Calculated properties

orthorhombic GeNi by r2SCAN => cell volume per atom 13 Å³/atom; vs measured: volume 13.40 Å³/atom (diffraction)
Co2NiRu in #160 by PBEsol (remark: without LO-TO splitting) => highest optical phonon frequency at Γ 279 cm^-1
Co4Mn in #87, (100)-oriented surface, 8.2 Å film by PBEsol => vacuum work function 4.6 eV
Cu2KNbSe4 in #6, Sb_Se (next to 1 Cu and 1 Nb), 1 in 16 by EV93 => computed occupied-unoccupied gap 0.447 eV
ScPtAl in Pnma, (001) surface, 15.0 Å film by optPBE-vdW => D(E) averaged from about 0.2 eV below to about 0.2 eV above EF 0.605 states/eV per atom
MgFeC2O6 in R-3 by r2SCAN => D(E) averaged from about 0.4 eV below to about 0.4 eV above EF 0.277 states/eV per atom, spin polarization near the Fermi level -100 %, maximum spin magnetic moment on a single atom 3.598 Bohr magnetons
Al2Ru in #139, Ta_Ru, 1 in 9 by PET-OMat-S (machine-learned potential) => substitution energy 2.7 eV
As3Ga2In4Sb3 in #6, Ga_As^0 (site 2 of 3), 24-atom cell, from the pure elements by PET-MAD-S 1.6 (machine-learned potential) => E_form 1.3 eV